Within GGA-PBE, the (11-20) surface of HfZrN2 in P-6m2 (7.9 Å film) is found to have a D(E) averaged from about 0.2 eV below to about 0.2 eV above EF of 0.538 states/eV per atom. The (100) face of NiZrSi2 in Pmn21 (7.7 Å thick film) was studied in GGA-PBEsol, where its work function φ equals 4.09 eV. The (001) face of BiSn in Cmce (6.5 Å thick film) was studied in GGA-PBEsol, where its calculated VBM–CBM gap equals 0.00 eV. PtPdGeSi in P21/m was studied in GGA-PBEsol, where its lattice constant a equals 5.624 angstrom, its b-axis lattice constant equals 3.596 angstrom, its c-axis length equals 6.093 angstrom, its crystallographic density Dx equals 10.84 g/cm^3, its mean nearest-neighbor separation equals 2.447 angstrom and its β (conventional cell) equals 90.00 °. Within GGA-PBE, the (11-20) face of NiFe2CrTi4 in R3m (4.2 Å thick film) (remark: doubtful) is found to have a surface formation energy of 2.21 J m-2. Within GGA-PBEsol, ordered GeS0.75Se1.25 in C2 is found to have a hole eff. mass (directional harmonic avg.) of 1.694 m_e. Within GGA-PBE, Sn_As in Tl3AsO4 in P63 (site fraction 1/4) is found to have a lattice constant a of 9.175 angstrom, a c-axis length of 5.414 angstrom, a ⟨d⟩ from the doped site to its 4 NNs of 1.984 angstrom and a change in average atomic volume of 2.187 %. V8NbTaHf2 in R3m was studied in PW91 (remark: doubtful), where its D(E) averaged from about 0.4 eV below to about 0.4 eV above EF equals 1.469 states/eV per atom. Within GGA-PBE, Sn2Ag3Au3 in Amm2 is found to have a lattice constant a of 4.876 angstrom, a b-axis lattice constant of 6.147 angstrom and a c-axis length of 10.43 angstrom. CuK5Sb2 in R-3m was studied in PBE0, where its calculated VBM–CBM gap equals 2.18 eV. Within optB88-vdW, ordered PtS0.4Se1.6 in C2/m is found to have a cell volume per atom of 21.3 Å^3/atom. Within DFT-LDA, ZrAs2 in Pnma is found to have a D(E) averaged from about 0.4 eV below to about 0.4 eV above EF of 0.191 states/eV per atom. The (001) face of rutile HfO2 (4.8 Å thick film) was studied in GGA-PBE (remark: doubtful: it includes the strain energy of another functional's geometry), where its surface formation energy equals 2.26 J m-2. Within PBE+D3(BJ), SnTi2ZrS8 in Pm is found to have a heat of formation of -1.23 eV atom⁻¹. Within optB88-vdW, the (100) face of Al2W in Cmmm (7.3 Å thick film) is found to have a D(E) averaged from about 0.2 eV below to about 0.2 eV above EF of 0.748 states/eV per atom. Within GGA-PBE, Sn_Sb (next to 3 B and 1 Ga) in GaBSb2 in R3m (site fraction 1/14) is found to have a D(E) averaged from about 0.4 eV below to about 0.4 eV above EF of 0.104 states/eV per atom. Within r²SCAN, Sb substituting for Te (next to 1 Al and 3 Cr) in CuCr4AlTe8 in I-4m2 (1 in 16) (remark: doubtful: the moment doesn't fit the electron count, so bands are partly filled on this k-mesh) is found to have a net spin magnetisation per cell of 23.55 μB and a largest single-site spin moment (m_max) of 3.141 μB. Within GGA-PBEsol, the (100) face of Ni3Pd in Pmmn (4.1 Å thick film) is found to have a D(E) averaged from about 0.2 eV below to about 0.2 eV above EF of 1.849 states/eV per atom, a spin polarization P close to the Fermi level of -78.98 % and a largest single-site spin moment (m_max) of 0.747 μB. ordered Mg5Al1.5In0.5 in Cm was studied in r²SCAN (remark: doubtful: it includes the strain energy of another functional's geometry), where its E_mix (ref. Mg5In2 and Mg5Al2, both C2/m) equals 0.156 meV per atom. AlGaInAs3 in P3m1 was studied in GGA-PBE, where its cell volume per atom equals 25.6 Å^3/atom. Within GGA-PBEsol, the (0001) surface of CaSnO3 in R-3 (15.2 Å film) is found to have a calculated VBM–CBM gap of 3.03 eV. In experiments on bulk CaSnO3 (R-3), the band gap is 4.4 eV (powder, optical absorption). The (10-10) face of ordered Cs0.5Rb0.5Cl in P-3m1 (16.0 Å thick film) was studied in GGA-PBE (remark: doubtful: it includes the strain energy of another functional's geometry), where its surface formation energy equals 0.16 J m-2. Within r²SCAN, Al_Zn in ordered Mg0.75Zn0.25O in Pm-3m (site fraction 1/4) (remark: doubtful) is found to have a net spin magnetisation per cell of 0.344 μB and a largest single-site spin moment (m_max) of 0.041 μB. A nanosheet of Sn2GeSe6 in P-31m (layer number N = 1) was studied in r2SCAN+rVV10, where its calculated minimum direct energy gap equals 1.147 eV. Within rev-vdW-DF2, PbGePBr in Pmn21 is found to have a lattice constant a of 3.869 angstrom, a b-axis lattice constant of 11.44 angstrom and a c-axis length of 4.613 angstrom. GeSSe in P3m1 was studied in PET-OMat-S+D3(BJ) (machine-learned potential), where its minimum optical phonon frequency ω_min at the Γ point (imaginary modes negative) equals 136.2 cm⁻¹. The (010) face of Zn2MgO3 in Imm2 (19.4 Å thick film) was studied in GGA-PBE (remark: doubtful: it includes the strain energy of another functional's geometry), where its surface formation energy equals 0.94 J m-2. Within DFT-LDA, VGaC2 in P3m1 is found to have a D(E) averaged from about 0.4 eV below to about 0.4 eV above EF of 0.392 states/eV per atom. Pb2Sr3Ba3O2 in P-4m2 was studied in r²SCAN (remark: doubtful: it includes the strain energy of another functional's geometry), where its heat of formation equals -1.59 eV atom⁻¹. Within GGA-PBE, v_Te^{0} in Be4TeO7 in F-43m (supercell of 48 atoms) is found to have a largest single-site spin moment (m_max) of 0.505 μB. Within GGA-PBEsol, v_Al^{0} (site 1 of 3) in Al5GaAs6 in Pmm2 (24 atoms per supercell, pure elements as reference) is found to have an energy of formation of 3.91 eV. WTaN2 in Pmc21 was studied in GGA-PBE, where its lattice constant a equals 2.894 angstrom, its b-axis lattice constant equals 5.827 angstrom, its c-axis length equals 5.051 angstrom, its crystallographic density Dx equals 15.32 g/cm^3, its mean nearest-neighbor separation equals 2.210 angstrom and its minimum distance between any two atoms equals 2.202 angstrom.